DFT results

PBE0 predicts that BaSn5 (space group P6/mmm) has a mean atomic volume of 29.7 A^3/atom.

DFT (PBE) predicts that normal spinel MgAl2O4 has a mean atomic volume of 9.7 A^3/atom. In the lab, MgAl2O4 (Fd-3m) shows a volume of 9.87 Å³/atom (diffraction).